Calculated properties

| Crystal | Space group | Functional | Result | lab value |
|---|---|---|---|---|
| Ni7 Ru1 | P6̄m2, no. 187 | r²SCAN | density 9.606 g/cc; avg. NN distance r_NN 2.475 Å; a 5.002 Å; length of lattice vector c 4.084 Å; mean separation ⟨d⟩ between ruthenium and its 12 closest neighbors 2.511 Å; mean separation ⟨d⟩ between nickel and its 12 closest neighbors 2.500 Å | - |
| Cu2 Gd1 | Fd3̄m, no. 227 | GGA-PBEsol | density 9.527 g/cc; avg. NN distance r_NN 2.747 Å; mean separation ⟨d⟩ between gadolinium and its 16 closest neighbors 3.079 Å | - |
| Li6 O8 Sb1 V1 | P2, no. 3 | HSE | density 3.965 g/cc; avg. NN distance r_NN 1.927 Å; a 5.013 Å; lattice parameter b 5.931 Å; length of lattice vector c 5.104 Å; conventional unit-cell parameter β 109.1 ° | - |
| ScInCrO6 | Fmm2 | r²SCAN | density 4.723 g/cc; avg. NN distance r_NN 1.877 Å; mean separation ⟨d⟩ between indium and its 6 closest neighbors 2.184 Å; mean separation ⟨d⟩ between scandium and its 6 closest neighbors 2.149 Å | - |
| Ga1 Ir4 Mo1 Rh2 | P4/mmm, no. 123 | r²SCAN | density 16.73 g/cc; avg. NN distance r_NN 2.700 Å; a 5.440 Å; length of lattice vector c 3.824 Å; mean separation ⟨d⟩ between rhodium and its 12 closest neighbors 2.715 Å; mean separation ⟨d⟩ between iridium and its 12 closest neighbors 2.715 Å | - |
| Ca4 Cd1 Si2 Zn1 | P4/mmm, no. 123 | r²SCAN | density 3.377 g/cc; avg. NN distance r_NN 3.146 Å; mean separation ⟨d⟩ between zinc and its 8 closest neighbors 3.134 Å; mean separation ⟨d⟩ between cadmium and its 8 closest neighbors 3.182 Å | - |
| Cl5 F1 Pb2 | I4mm, no. 107 | HSE | density 3.602 g/cc; avg. NN distance r_NN 2.402 Å; a 7.458 Å; length of lattice vector c 10.12 Å; mean shortest distance from F to any other atom 2.212 Å; mean shortest distance from Cl to any other atom 2.508 Å | - |
| CmCd₃O₄ | Pm3̄m, no. 221 | GGA-PBEsol | density 9.605 g/cc; avg. NN distance r_NN 2.411 Å; a 4.821 Å; mean Cm bond length over the 6 nearest neighbours 2.411 Å; mean separation ⟨d⟩ between cadmium and its 6 closest neighbors 2.411 Å | - |
| Nb3Co4Ge4 | Immm | r²SCAN | density 8.837 g/cc; avg. NN distance r_NN 2.421 Å; a 3.762 Å; lattice parameter b 6.469 Å; length of lattice vector c 12.43 Å; mean separation ⟨d⟩ between niobium and its 6 closest neighbors 2.730 Å | - |
| As4 Ni2 Sr2 Ta1 Ti1 | C222, no. 21 | r²SCAN | density 6.645 g/cc; avg. NN distance r_NN 2.645 Å; a 5.605 Å; lattice parameter b 13.07 Å; length of lattice vector c 5.601 Å; mean separation ⟨d⟩ between tantalum and its 8 closest neighbors 2.646 Å | - |
| Cd2 Ga2 La2 Zn1 | Cm, no. 8 | r²SCAN | density 7.105 g/cc; avg. NN distance r_NN 2.844 Å; a 10.98 Å; lattice parameter b 4.629 Å; length of lattice vector c 6.908 Å; conventional unit-cell parameter β 109.6 ° | - |
| Cd1 Cu3 Mg1 Si1 | P6₃mc, no. 186 | r²SCAN | density 6.914 g/cc; avg. NN distance r_NN 2.565 Å; a 5.022 Å; length of lattice vector c 7.817 Å; mean separation ⟨d⟩ between magnesium and its 16 closest neighbors 2.930 Å; mean separation ⟨d⟩ between cadmium and its 16 closest neighbors 2.931 Å | - |
| Ag1 Cu2 Ni4 | Amm2, no. 38 | r²SCAN | density 9.491 g/cc; avg. NN distance r_NN 2.462 Å; a 3.599 Å; lattice parameter b 3.600 Å; length of lattice vector c 25.38 Å; mean separation ⟨d⟩ between copper and its 12 closest neighbors 2.589 Å | - |
| Al4 Nb3 Ni16 Ta1 | P4̄3m, no. 215 | r²SCAN | density 8.571 g/cc; avg. NN distance r_NN 2.472 Å; a 6.634 Å; mean separation ⟨d⟩ between niobium and its 16 closest neighbors 2.783 Å; mean separation ⟨d⟩ between tantalum and its 16 closest neighbors 2.774 Å | - |
| Au6 Co1 Mn1 Pd1 | Cm, no. 8 | r²SCAN | density 15.77 g/cc; avg. NN distance r_NN 2.796 Å; a 8.949 Å; lattice parameter b 4.031 Å; length of lattice vector c 8.571 Å; conventional unit-cell parameter β 107.3 ° | - |
| Li1 O6 Ru2 Sc1 | Pmc2₁, no. 26 | r²SCAN | density 5.803 g/cc; avg. NN distance r_NN 1.972 Å; a 7.417 Å; lattice parameter b 5.053 Å; length of lattice vector c 5.345 Å; mean separation ⟨d⟩ between ruthenium and its 6 closest neighbors 1.992 Å | - |
| Ta3NbB4 | Pm-3m | r²SCAN | density 11.66 g/cc; avg. NN distance r_NN 2.295 Å; a 4.589 Å; mean separation ⟨d⟩ between tantalum and its 6 closest neighbors 2.295 Å; mean separation ⟨d⟩ between niobium and its 6 closest neighbors 2.295 Å | - |
| Cd2 O1 S1 | Pmmn, no. 59 | HSE | density 6.431 g/cc; avg. NN distance r_NN 2.296 Å; a 3.802 Å; lattice parameter b 4.526 Å; length of lattice vector c 8.189 Å; mean shortest distance from Cd to any other atom 2.234 Å | - |
| Al1 Li2 Pd6 Pt3 | C2/m, no. 12 | r²SCAN | density 12.17 g/cc; avg. NN distance r_NN 2.704 Å; a 9.437 Å; lattice parameter b 5.471 Å; length of lattice vector c 6.682 Å; conventional unit-cell parameter β 90.40 ° | - |
| Al8 Co5 Mn2 Rh1 | I4/mmm, no. 139 | GGA-PBEsol | density 6.351 g/cc; avg. NN distance r_NN 2.466 Å; a 4.021 Å; length of lattice vector c 23.40 Å; mean separation ⟨d⟩ between cobalt and its 8 closest neighbors 2.460 Å; mean separation ⟨d⟩ between rhodium and its 8 closest neighbors 2.503 Å | - |
| chalcopyrite CdGeP₂ | - | HSE | density 4.566 g/cc; avg. NN distance r_NN 2.392 Å; a 5.759 Å; length of lattice vector c 10.83 Å; mean separation ⟨d⟩ between germanium and its 4 closest neighbors 2.333 Å | density = 4.48 g/cm³ (chalcopyrite), a = 5.741, c = 10.775 Å |
| Pb6Se5S | P-62m | r²SCAN | density 7.864 g/cc; avg. NN distance r_NN 3.063 Å; a 7.359 Å; length of lattice vector c 7.520 Å; mean separation ⟨d⟩ between sulfur and its 6 closest neighbors 3.039 Å; mean separation ⟨d⟩ between selenium and its 6 closest neighbors 3.102 Å | - |
| As1 Ba3 Hf3 P5 | Cm, no. 8 | r²SCAN | density 6.541 g/cc; avg. NN distance r_NN 2.799 Å; a 6.900 Å; lattice parameter b 11.95 Å; length of lattice vector c 7.604 Å; conventional unit-cell parameter β 107.6 ° | - |
| Al8 Co1 Cu2 Ni2 Pt3 | I4mm, no. 107 | r²SCAN | density 8.769 g/cc; avg. NN distance r_NN 2.528 Å; a 4.153 Å; length of lattice vector c 24.25 Å; mean separation ⟨d⟩ between cobalt and its 8 closest neighbors 2.571 Å; mean separation ⟨d⟩ between platinum and its 8 closest neighbors 2.631 Å | - |
| AlGa7C6 | Pm | r²SCAN | density 5.700 g/cc; avg. NN distance r_NN 2.005 Å; a 5.843 Å; lattice parameter b 3.374 Å; length of lattice vector c 8.890 Å; conventional unit-cell parameter β 102.6 ° | - |
| Ga1 La2 Pd6 | C2/m, no. 12 | r²SCAN | density 9.542 g/cc; avg. NN distance r_NN 2.625 Å; a 9.953 Å; lattice parameter b 5.720 Å; length of lattice vector c 6.215 Å; conventional unit-cell parameter β 104.1 ° | - |
| Ca1 Cr3 Ni3 P6 Sr2 | F222, no. 22 | r²SCAN | density 4.818 g/cc; avg. NN distance r_NN 2.427 Å; a 5.385 Å; lattice parameter b 11.62 Å; length of lattice vector c 16.15 Å; mean separation ⟨d⟩ between strontium and its 22 closest neighbors 3.492 Å | - |
| B6 N1 P5 | P6̄2m, no. 189 | r2SCAN+rVV10 | density 2.031 g/cc; avg. NN distance r_NN 1.718 Å; a 5.357 Å; length of lattice vector c 7.690 Å; mean separation ⟨d⟩ between nitrogen and its 3 closest neighbors 1.504 Å; mean separation ⟨d⟩ between phosphorus and its 3 closest neighbors 1.848 Å | - |
| Ni3 Pd1 Si4 | I4mm, no. 107 | r²SCAN | density 6.759 g/cc; avg. NN distance r_NN 2.320 Å; a 4.517 Å; length of lattice vector c 9.510 Å; mean separation ⟨d⟩ between nickel and its 10 closest neighbors 2.528 Å; mean separation ⟨d⟩ between palladium and its 10 closest neighbors 2.554 Å | - |
| Ba2 Li1 Na1 Nb4 O12 | I4/mmm, no. 139 | r²SCAN | density 5.544 g/cc; a 8.031 Å; length of lattice vector c 8.063 Å; mean separation ⟨d⟩ between sodium and its 12 closest neighbors 2.856 Å; mean separation ⟨d⟩ between lithium and its 12 closest neighbors 2.841 Å | - |
| O8 Ti5 Zr1 | Cmmm, no. 65 | r²SCAN | density 5.238 g/cc; avg. NN distance r_NN 2.072 Å; a 5.922 Å; lattice parameter b 8.312 Å; length of lattice vector c 5.907 Å; mean separation ⟨d⟩ between titanium and its 6 closest neighbors 2.082 Å | - |
| Al3 Ga1 Ir2 Zr2 | Cm, no. 8 | r²SCAN | density 8.814 g/cc; avg. NN distance r_NN 2.577 Å; a 9.731 Å; lattice parameter b 4.170 Å; length of lattice vector c 6.662 Å; conventional unit-cell parameter β 90.26 ° | - |